Task: estimate the r²SCAN+rVV10 result for a SnNb2TiH2(131) slab (Ama2).
Answer: E_surf 1.9 J m⁻²

Task: estimate the DD-r²SCANH result for AlOCl (Pmmn).
Answer: difference between the lowest direct and fundamental band gaps (E_dir − Eg) in DD-r2SCANH 0.17 eV

Task: estimate the HSE06 result for CdCs2SiO4 (I-4).
Answer: computed VBM–CBM gap 4.6 eV

Task: estimate the r2SCAN result for KYF4 (potassium yttrium tetrafluoride) (P4/mmm).
Answer: volume 15 A^3/atom
As measured, KYF4 (P32) has a volume of 15.83 Å³/atom (293 K, diffraction).